Formula; Symmetry; System; Method; Remark; Result; experimental value
tetragonal Cd₂SSe; P4̄m2; (112) facet; r2SCAN meta-GGA; -; ionization potential 6.09 eV; -
monoclinic C₄Hf₈N₃; C2/m; -; r2SCAN meta-GGA; -; bulk modulus 239 GPa; -
orthorhombic BeS₄Zn₃; Pmn2₁; -; r2SCAN meta-GGA; -; volume 18.2 Å³ per atom; -
cubic Fe₂WZn; Fm3̄m; (331) facet; r2SCAN meta-GGA; -; surface energy 2.58 J/m²; -
Re6OsPt; P-6m2; -; time-dependent r2SCAN; -; main peak of electron energy loss by TDDFT 29.4 eV; -
hexagonal Ga₂In₇Ni₉; P6̄2m; -; r2SCAN meta-GGA; -; "density 8.33 g/cm³; energy above competing phases 15 meV/atom; cohesive energy 3.82 eV/atom; states at Fermi level 0.43 per eV per atom"; -
monoclinic NbO₄Ti; Pc; -; r2SCAN+U; -; "largest atomic moment 0.68 μB; magnetisation 0.17 T; lead of parallel spins over the best other order 1 meV per magnetic atom"; -
cubic Ba₃O₁₂Sc₂SrTa₂; Pn3̄m; (110) facet; r2SCAN meta-GGA; -; surface energy 1.55 J/m²; -
Ga2Cr3O12; R-3; temperature: 300; Boltzmann equation in the hybrid HSE06; -; mean width of the phonons, as a share of their frequency, at 300 K by the Boltzmann equation in HSE06 9.71 %; -
orthorhombic BaHf₂O₆Yb; Pmn2₁; temperature: 300; r2SCAN meta-GGA; -; "lattice thermal conductivity in its best direction at 300 K by the Boltzmann equation in r2SCAN 4.00 W/(m K); mean lattice thermal conductivity with one isotope of each element at 300 K by the Boltzmann equation in r2SCAN 3.83 W/(m K); share of the heat-carrying phonons' scattering that is by four-phonon collisions at 300 K by the Boltzmann equation in r2SCAN 5.8 %; free path beyond which half of the heat is carried at 300 K by the Boltzmann equation in r2SCAN 37.0 nm; lattice thermal conductivity along a at 300 K by the Boltzmann equation in r2SCAN 4.00 W/(m K); lattice thermal conductivity along b at 300 K by the Boltzmann equation in r2SCAN 3.79 W/(m K)"; -
cubic Bi₄K₈Sn; Fd3̄m; temperature: 300, mass of: K, mass: 132.9; Boltzmann equation in r2SCAN+rVV10, with K's mass set to 132.9; -; "mean lattice thermal conductivity at 300 K by the Boltzmann equation in r2SCAN, with one element's mass changed 0.47 W/(m K); lattice thermal conductivity in its best direction at 300 K by the Boltzmann equation in r2SCAN, with one element's mass changed 0.47 W/(m K); lattice thermal conductivity in its worst direction at 300 K by the Boltzmann equation in r2SCAN, with one element's mass changed 0.47 W/(m K); ratio of the best direction's lattice thermal conductivity to the worst's at 300 K by the Boltzmann equation in r2SCAN, with one element's mass changed 1.00; mean lattice thermal conductivity with one isotope of each element at 300 K by the Boltzmann equation in r2SCAN, with one element's mass changed 0.47 W/(m K); mean width of the phonons, as a share of their frequency, at 300 K by the Boltzmann equation in r2SCAN, with one element's mass changed 2.69 %"; -
tetragonal Ag₂Au₃; P4/m; (121) facet; r2SCAN meta-GGA; -; surface energy 0.91 J/m²; -
trigonal Ge₂Ni₁₅O₁₉; P3̄1m; -; r2SCAN+U; the magnetic order is undecided; net moment 0.17 μB per atom; -
chalcopyrite lithium indium disulfide; I4̄2d; -; r2SCAN meta-GGA; -; volume 22.8 Å³ per atom; LiInS2 (Pna21): volume = 22.43 Å³/atom (diffraction)
Al2Ti2SnSi2O13; P312; -; r2SCAN meta-GGA; -; electronic permittivity by r2SCAN 3.59; -
monoclinic Ga₂In₂SiTe₄; C2; -; r2SCAN+rVV10; -; "density 5.37 g/cm³; energy above competing phases 48 meV/atom; cohesive energy 3.24 eV/atom"; -